Computed values

With PBE0, we obtain for Mn5Si3O12 garnet a calculated band-gap energy of 3.62 eV. With BEEF-vdW, we obtain for Ba2SmInTe5 (space group Cmc2_1) an average volume per atom of 38.6 Å^3/atom. Experimentally, Ba2SmInTe5 (Cmc21) has a volume of 35.76 Å³/atom (153 K, diffraction).